According to hybrid DFT (HSE06), CdSiN2 in Pmc21, #26 has an E_f of -0.52 eV/atom. At the DD-r2SCANH with spin-orbit coupling level, Zn2Ta2O7 in C2/m, #12 shows a DD-r²SCANH Eg(min. direct) − Eg(fundamental) of 0.15 eV. At the DFT (r2SCAN) level, FeRh7 in P4332, #212 (elements: metals) shows a formation energy E_f of the most favorable swap defect between two different elements of -0.02 eV. According to DFT (r2SCAN), Mg8Ag4Cd in I4/mmm, #139 has an atomic volume of 20.3 Å3/atom. At the DFT (r2SCAN) level, ZrMoCr in Imma (remark: 56% if the elements aren't told apart) shows an area fraction of the dominant facet family in the Wulff shape of 28.8 %. According to r2SCAN+rVV10, the C8O4Se2 (021) surface in Pnnm, #58 has a γ_surf of 0.20 J/m^2. According to DFT (r2SCAN), NbNi47Ge16 in I4/mmm has an E_f of -0.23 eV/atom. At the DFT (r2SCAN) level, FeCo in Fd-3m, #227 shows a modulus of elasticity in shear of 110 GPa and a Young's modulus (Y) of 279 GPa. According to DFT (r2SCAN), Sc4CoAs in Pnma, #62 has an atomic volume of 19.4 Å3/atom. According to a fit to the RPA's screening (on r2SCAN's bands), InGaS3 in Cmc21, #36 has a screening wavenumber of 1.26 Å⁻¹. According to DFT (r2SCAN), Ba4Nb2O9 in P63/m (remark: with most of the surface rearranged) has a particle elongation (Gibbs–Wulff construction) of 1, an ECS flatness of 1.38, an area fraction of the dominant facet family in the Wulff shape of 62 %, a Wulff-averaged surface energy of 0.744 J/m^2, an E_form (5 nm NP) of -3.039 eV/atom and a Wulff crystal sphericity of 0.93. At the hybrid DFT (HSE06) level, Sb2TeS2 in R3m, #160 shows a calculated electronic band gap of 0.90 eV. At the hybrid DFT (HSE06) level, Li3GdBr6 in C2, #5 shows a calculated electronic band gap of 5.05 eV. According to r2SCAN+rVV10, Sn15MoTe16 in Im-3m, #229 has a largest site-resolved magnetic moment of 2.83 μB, a magnetization of 0.05 T, an abs((N_↑ − N_↓)/(N_↑ + N_↓)) at EF of 84 % and an E(lowest non-FM order) − E(FM) of 5 meV per magnetic atom. At the DFT (r2SCAN) level, a neutral oxygen-site vacancy in Sr2Ir3O8 in R-3m, #166 shows a total magnetic moment difference (cell with one vacancy minus perfect cell) of -0.05 μB. At the DFT (r2SCAN) level, the magnesium interstitial in Y2(CN2)3 in C2/m, #12 (remark: may include the filling of a band) shows an E_bind (single Mg interstitial) of -2.01 eV and a voltage on addition of one Mg atom of -1.01 V. At the r2SCAN+rVV10 level, Cu2GaTe3 in Imm2, #44 shows a magnetic moment per atom of 0.00 μB per atom. According to the study of a defect (r2SCAN+rVV10, against HSE06's band edges), the magnesium interstitial in BaBi2O4 in C2/m, #12 has a ΔHf of the defect at EF = E_VBM + Eg/2 in its most favorable growth limit of 0.97 eV and an energy to form the interstitial from its elemental reservoir at a mid-gap Fermi level of -2.79 eV. According to DFT (r2SCAN), KLiZnO2 in C2/m has a self-trapped hole (STH) level above Ev of 1.14 eV and a self-trapped hole (STH) binding energy of 0.305 eV. At the hybrid DFT (HSE06) level, K2MnO3 in Cmcm shows a calculated electronic band gap of 2.80 eV. At the hybrid DFT (HSE06) level, AgC2O2 in P21/c, #14 shows a calculated electronic band gap of 2.78 eV. According to RPBE, the Ba3In4Bi4 (011) surface in Immm, #71 (remark: on (011), C next to Ba, O to Ba and Bi) has a dissociative adsorption barrier of gas-phase CO2 (RPBE) of 1.417 eV, a RPBE energy barrier for CO2 dissociation from the molecularly adsorbed state of 1.56 eV and a DFT-RPBE transition state energy for dissociative chemisorption of CO2 of 1.42 eV. According to DFT (r2SCAN), a neutral O vacancy in Ba3Ir2O9 in R-3m (O-rich) has an E_f of 2.24 eV. According to hybrid DFT (HSE06), Cu3Ni4SnV16O48 in C2, #5 has a calculated electronic band gap of 1.61 eV. At the r2SCAN+rVV10 level, CuAl5O8 in F-43m, #216 shows a modulus of elasticity in shear of 93 GPa and a Young's modulus (Y) of 244 GPa. According to DFT (r2SCAN), YTaRu2 in Fm-3m has a modulus of elasticity in shear of 77 GPa and a Young's modulus (Y) of 203 GPa. According to r2SCAN+rVV10, Cu2SiTeS2 in Imm2, #44 has an E_f of -0.39 eV/atom. In experiments on K2TeO4 (Pnma), the volume is 18.52 Å³/atom (diffraction). At the DFT (r2SCAN) level, K2TeO4 in I4/mmm, #139 (no spin) shows an atomic volume of 14.9 Å3/atom. According to DFT (r2SCAN), Cs2LiCl3 in Cmcm, #63 has a calculated electronic band gap of 5.92 eV. According to r2SCAN+rVV10, La2Pt3Si in Pmm2, #25 has a modulus of elasticity in shear of 27 GPa and a Young's modulus (Y) of 75 GPa. According to r2SCAN+rVV10, TaRhTe4 in Pmn21, #31 has a mass per unit volume of 8.27 g cm⁻³, a decomposition energy (negative if stable) of -19 meV atom⁻¹, an E_coh per atom of 4.50 eV/atom and a density of states at the Fermi level of 0.13 per eV per atom. At the r2SCAN+rVV10 level, Sc4As3S in R-3m, #166 shows a bulk elastic modulus of 96 GPa.